Calculated properties

PET-OMAD-S+D3(BJ) (machine-learned potential) run on gamma-InSe (R3m), -1.5% uniaxial strain along [1-100] finished: cell volume per atom = 27 Å³ per atom
PBEsol run on ScAlO₃ (#11) finished: cell volume per atom = 12 Å³ per atom [measured: ScAlO3 (Pnma): volume 9.30 Å³/atom (diffraction)]
r2SCAN run on RuIn₃ (#136), [110] axis strained uniaxially by +0.8% (remark: without LO-TO splitting) finished: highest Γ-point phonon frequency = 245 cm⁻¹
r2SCAN run on SrMg2Bi2 (P-3m1) finished: cell volume per atom = 32 Å³ per atom
MN15 run on NaSnAs (P63mc) finished: calculated min. direct gap = 2.261 eV [measured: smallest direct gap 0.76 eV (powder, diffuse reflectance)]
PBEsol run on NaLiCa₂SbP (#6) finished: average electron effective mass = 0.38 m_0
revTPSS run on V₂Al₃ (#12), uniaxially strained by +2% along [001], zero transverse strain finished: electronic DOS in a window of about ±0.2 eV centered on the Fermi energy = 0.395 states/eV per atom
HSE06 run on AlP (#136), biaxially strained by +1.5% in the (100) plane finished: calculated bandgap energy = 2.3 eV [measured: unstrained AlP (F-43m): band gap 2.45 eV (300 K, indirect)]
HSE06 run on Be₃Zn₃S₅Se (#156) finished: calculated min. direct gap = 3.364 eV
r2SCAN run on Ba₂PbSrO₄ (#123) finished: average electron effective mass = 0.39 m_0
LAK run on ZrAuAl (#216) finished: formation enthalpy = -0.6 eV per atom
SevenNet-0 (machine-learned potential) run on Ag₂CS₃ (#11) finished: formation enthalpy = 0.1 eV per atom